Simulation summary

Calculations on cubic KGaO2 in Fd-3m (at 5 GPa) with PET-OMAD-S (machine-learned potential) yield a volume of 17.2 Å³/atom. As measured, KGaO2 (Pbca) at ambient pressure has a volume of 15.07 Å³/atom (diffraction).